Calculated properties

When Li2Ga (Cmcm) is measured, the formation enthalpy is -73.8 kJ/mol, or -0.255 eV per atom (by direct reaction calorimetry). DFT (PBE) predicts that hexagonal Li-Ga compound Li2Ga (space group No. 189) (remark: doubtful: it includes the strain energy of another functional's geometry) has an E_f of -0.23 eV per atom.
DFT (PBEsol) gives cubic Ag-Cu-Pt-Sn compound AgCuPtSn (space group No. 216) an E_f of -0.14 eV per atom.
PET-OMAD-S (machine-learned potential) predicts that trigonal indium bismuth sulfide InBiS2 (space group No. 156) has an E_f of -0.12 eV per atom.
SevenNet-l3i5 (machine-learned potential) predicts that monoclinic calcium cadmium zinc oxide CaCdZn4O6 (space group No. 8) has an E_f of -1.56 eV per atom.
rev-vdW-DF2 predicts that rhombohedral SnGeTe2 (space group No. 160) has an E_f of -0.22 eV per atom.
DFT-LDA gives θ-Ga2Cu (space group No. 123) an E_f of 0.05 eV per atom.
DFT-LDA predicts that La2ScLuO6 (space group P3m1) (remark: doubtful: it includes the strain energy of another functional's geometry) has an E_f of -3.67 eV per atom.
DFT-LDA gives trigonal scandium indium aluminum nitride ScIn2AlN4 (space group No. 156) an E_f of -0.97 eV per atom.